DFT results

formula	symmetry	system	method	remark	result	lab value
CdAg$_{2}$GeSe$_{2}$Te$_{2}$	#5	-0.5% uniaxial strain parallel to [010]	PET-MAD-S 1.6 (machine-learned potential)	-	lowest zone-centre optic mode frequency (negative when imaginary) 29.27 cm⁻¹	-
Na$_{6}$K$_{3}$As$_{2}$P	#71	(010) in-plane biaxial strain of +1.5%	DFT-HSE06	without LO-TO splitting	top zone-centre optical mode 205 cm⁻¹	-
Ta$_{2}$SrPb$_{3}$O$_{9}$	#176	-	SevenNet-0 (machine-learned potential)	-	E$_{f}$ -2.25 eV/atom	-
In2Al	C2/m	-	DFT-PBEsol	without LO-TO splitting	top zone-centre optical mode 177 cm⁻¹	-
SrBaFr$_{2}$F$_{6}$	#225	-	HISS	-	calculated E$_{gap}$ 8.39 eV	-
NbNiPt	C2/c	+4.5% biaxial strain in the (001) plane	DFT-r2SCAN	-	atomic volume 15.2 Å3/atom	-
InCa$_{2}$NaBr$_{6}$	#146	-	DFT-PBEsol	-	average high-frequency dielectric constant 3.571; mean long-wavelength refractive index 1.890; linear birefringence (e-ray index minus o-ray index) -0.032	-
hexagonal moly disilicide	-	(10$\bar{1}$0) in-plane biaxial strain of -1.2%	BEEF-vdW	-	atomic volume 13.2 Å3/atom	unstrained MoSi2 (I4/mmm): volume 13.42 Å³/atom (diffraction)
Ga$_{5}$P$_{4}$As	#160	-	DFT-r2SCAN	without LO-TO splitting	top zone-centre optical mode 386 cm⁻¹	-
Al$_{4}$AsSb$_{3}$	#25	-	rSCAN	-	calculated E$_{gap}$ 1.17 eV	-
ZnCdMg$_{2}$Se$_{4}$	#111	using the Mg$_{2}$CdZnS$_{4}$ cell parameters	DSH	-	calculated direct gap E$_{g}$,dir 3.874 eV	-
InGa2B2As5	Imm2	-	PET-MAD-S 1.6 (machine-learned potential)	-	E$_{f}$ -0.13 eV/atom	-
V$_{2}$AgCuO$_{6}$	#146	-	DFT-r2SCAN	doubtful	directionally averaged hole effective mass (harmonic mean) 3.317 m0	-
KZrO3	C2/m	-	DFT-HSE06	-	lowest zone-centre optic mode frequency (negative when imaginary) 95.83 cm⁻¹	-
SnSi$_{2}$Ge$_{4}$C	#6	-	r²SCAN+SOC	-	excess enthalpy over a mechanical mixture of Pm SnSi$_{6}$C and Pm SnGe$_{6}$C 28.14 meV per atom	-
RhAgS$_{2}$	#164	using the NaRhS$_{2}$ cell parameters	DFT-HSE06	-	calculated direct gap E$_{g}$,dir 1.374 eV	-